Calculated properties

With LAK, we obtain for SnSi<sub>2</sub> (Fm-3m) a density of states within about 0.2 eV of the Fermi level of 0.490 states/eV per atom, a mean Fermi velocity of 12.78 10⁵ m/s and an energy relative to the P-3m1 structure of 844.9 meV/atom.
Calculations on GeSiAs2Cl2 (C2) (+2.25% biaxial strain in the (001) plane) with PBE+D3(BJ) yield an energy relative to the unstrained cell of 1.629 meV/atom and a mean in-plane stress, positive in tension of 0.405 GPa.
Calculations on ScInGa<sub>2</sub>N<sub>4</sub> (Pm) ([100] axis strained by +4.5%, remaining dimensions unchanged) with GGA-PBE yield a lowest optical phonon at the zone centre (negative if imaginary) of 100.8 cm⁻¹.
In the lab, unstrained ScAlO3 (Pnma) shows a volume of 9.30 Å³/atom (diffraction). Calculations on ScAlO<sub>3</sub> (Cm) (uniaxially strained by -2.4% along [001]) with rigid-ion Morse (force field) yield a volume of 11 Å³/atom.
With optB86b-vdW, we obtain for Ba2SiGeF12 (C2/m) a mean electron mass of 0.95 m_e.
With r²SCAN, we obtain for body-centered tetragonal Sn (I4/mmm) ([100] axis strained by -3.6%, remaining dimensions unchanged) a density of states within about 0.2 eV of the Fermi level of 0.508 states/eV per atom, a mean Fermi velocity of 16.04 10⁵ m/s and a uniaxial stress, positive in tension of -2.790 GPa.
Calculations on Cs<sub>2</sub>SnCdI<sub>6</sub> (P4/m) (+1.5% biaxial strain in (100), no Poisson relaxation) with AM05 (remark: doubtful: it includes the strain energy of another functional's geometry) yield an energy relative to the unstrained cell of 7.370 meV/atom.
With GGA-PBEsol, we obtain for ZrMo3N4 (P-3m1) (P3m1 order with 12% unlike pairs) a volume of 10 Å³/atom.
With PET-OMat-S (machine-learned potential), we obtain for PrTiO<sub>3</sub> (R-3c) (-2% isotropic strain within the (0001) plane) an energy relative to the unstrained cell of 9.229 meV/atom and a mean in-plane stress, positive in tension of -5.775 GPa.
Calculations on Ba<sub>2</sub>ZnOsO<sub>6</sub> (Fm-3m) with r²SCAN (remark: doubtful: it includes the strain energy of another functional's geometry) yield an energy of formation of -2.2 eV/atom.
With vdW-DF-cx, we obtain for antifluorite K2Se (Fm-3m) (on the lattice of K2S) a lowest optical phonon at the zone centre (negative if imaginary) of 140.0 cm⁻¹.
Calculations on Li2TaNbO6 (R-3) (-1% uniaxial strain along [11-20]) with revPBE (remark: doubtful) yield a hole mass (harmonic mean over directions) of 1.727 m_e.
Calculations on ErNi6Sn6 (No. 191) with GGA-PBE yield a lattice constant a of 5.431 Å and a lattice constant c of 8.623 Å.
Calculations on MnFe<sub>2</sub>Pd<sub>3</sub>Ni<sub>6</sub> (Pm) (uniaxially strained by -0.75% along [001]) with GGA-PBEsol yield a longest distance from Pd to its first shell of neighbours of 2.667 Å and a mean transverse strain of 0.253 %.
With MACE-MPA-0 (machine-learned potential), we obtain for HfZrMo4 (F-43m) (at 15 GPa) (remark: without LO-TO splitting) a top optical phonon of 294 cm-1.
Calculations on Ga<sub>3</sub>Al<sub>2</sub>As<sub>2</sub>Sb<sub>3</sub> (R3m) with PBE+D3 yield a volume of 27 Å³/atom.
With r²SCAN, we obtain for In<sub>3</sub>BP<sub>2</sub>As<sub>2</sub> (Pmm2) an energy of formation of -0.1 eV/atom.
Calculations on InGaSb2 (C222) with PET-OMat-S (machine-learned potential) yield a volume of 26 Å³/atom.
With rev-vdW-DF2, we obtain for Al<sub>2</sub>NP (P-6m2) a lattice constant a of 3.615 Å, a lattice constant c of 7.171 Å, a density of 2.024 g/cm³ and a mean distance to the nearest neighbour of 2.087 Å.
Calculations on Zn<sub>4</sub>SnSiO<sub>8</sub> (I-4) with SevenNet-0 (machine-learned potential) yield an elastic constant C44 of 41.27 GPa, a Poisson's ratio (Hill average) of 0.372, a longitudinal speed of sound in a polycrystal of 5.571 km/s, a transverse speed of sound in a polycrystal of 2.514 km/s and an elastic Debye temperature of 359.6 K.
With GGA-PBE, we obtain for Ba<sub>4</sub>OBr<sub>6</sub> (P6<sub>3</sub>mc) (uniaxially strained by -1.5% along [0001]) a mean transverse strain of 0.420 %.
With GGA-PBE, we obtain for Ba<sub>5</sub>P<sub>4</sub> (Pnma) (uniaxially strained by +1.6% along [001]) a hole mass (harmonic mean over directions) of 0.636 m_e.
Calculations on AuGaGeSe4 (I-4) with GGA-PBE yield a hole mass (harmonic mean over directions) of 0.192 m_e, a shear modulus (Hill average) of 18.53 GPa, a Young's modulus (Hill average) of 46.73 GPa, an elastic constant C11 of 47.51 GPa and an elastic constant C12 of 21.88 GPa.
As measured, unstrained GeSe (Pnma) has a volume of 22.57 Å³/atom (diffraction). Calculations on alpha-GeSe (uniaxially strained by -0.75% along [001]) with r2SCAN+rVV10 yield a volume of 24 Å³/atom.
With GGA-PBE, we obtain for Mn2Fe5Pt (Amm2) a density of states within about 0.2 eV of the Fermi level of 1.239 states/eV per atom, a spin polarisation near the Fermi level of 12.52 % and a largest spin moment on one atom of 2.374 μB.
Calculations on Co<sub>2</sub>Hg<sub>3</sub>Tl (Fd-3m) with GGA-PBE yield a net moment of 0.4 μB/atom.
Calculations on LaF<sub>3</sub> (Pnma) (uniaxially strained by -0.5% along [100]) with GGA-PBE yield a lowest optical phonon at the zone centre (negative if imaginary) of 77.00 cm⁻¹.
With GGA-PBE, we obtain for MoRu<sub>2</sub>IrO<sub>8</sub> (Pmmm) an energy of formation of -1.2 eV/atom.
With WC, we obtain for InGa<sub>2</sub>P<sub>2</sub>As (I-4m2) a mean electron mass of 0.04 m_e.
Calculations on Ga<sub>4</sub>Al<sub>4</sub>P<sub>7</sub>As (P3m1) ([0001] axis strained by +1%, remaining dimensions unchanged) with GFN1-xTB (tight binding) yield an energy relative to the unstrained cell of 0.969 meV/atom and a uniaxial stress, positive in tension of 1.390 GPa.
Calculations on NbMnCo<sub>3</sub>Cu<sub>3</sub> (P-4m2) with SevenNet-l3i5 (machine-learned potential) yield a volume of 12 Å³/atom.
Calculations on Nb2CN (Cmmm) (P4/mmm order) with PET-OMAD-S (machine-learned potential) yield an energy relative to the Amm2 order of 17.59 meV/atom.